Calculated properties

AgBa2N [No. 160]; PET-MAD-S 1.6+D3(BJ) (machine-learned potential) (remark: without LO-TO splitting); maximum zone-center phonon frequency (no LO-TO splitting): 338 1/cm
Cu2GeO4 [No. 70], (110) in-plane biaxial strain of -1%; r²SCAN+D3(BJ)-ATM; maximum site-projected spin moment: 0.687 μB [experimental value: Cu2GeO4 (I41/amd): ordered moment 0.89 μB (for Cu, roughly, at 2 K, by neutron diffraction, on a powder)]
Sc2SnSe [R-3m], on the lattice of Sc2GeSe; DFT-PBEsol; lowest q = 0 optical phonon frequency ν_opt (minus sign if imaginary): 155.8 1/cm
Y2LaGaN [P4/mmm]; PET-MAD-S 1.6 (machine-learned potential); stiffness matrix element C44: 31.16 GPa; νH: 0.248; polycrystalline longitudinal sound velocity: 4.787 km s⁻¹; S-wave velocity of the polycrystalline material: 2.772 km s⁻¹; elastic Debye temperature θD: 321.4 K
Ta2O5 [Cmmm]; rev-vdW-DF2; theoretical energy band gap: 2.2 eV [experimental value: Ta2O5 (orthorhombic): band gap 4.1 eV]
WPt2Cu [P4/mmm]; EAM (force field); lowest q = 0 optical phonon frequency ν_opt (minus sign if imaginary): 70.40 1/cm
Sc2Ge [P4/nmm]; DFT-r2SCAN; DOS near EF (about ±0.2 eV): 0.610 states/eV per atom; Drude plasma energy ħω_p averaged over directions: 2.224 eV; Drude ħω_p (ab-plane component): 2.326 eV; intraband plasma frequency ωp (E ∥ c): 2.006 eV; (ρλ)_avg over directions: 25.44 10⁻¹⁶ Ω m²; resistivity–mean free path product in the basal plane: 22.23 10⁻¹⁶ Ω m²
Ba2Fe2OSe2F2 [I4/mmm]; DFT-HSE06; maximum site-projected spin moment: 3.540 μB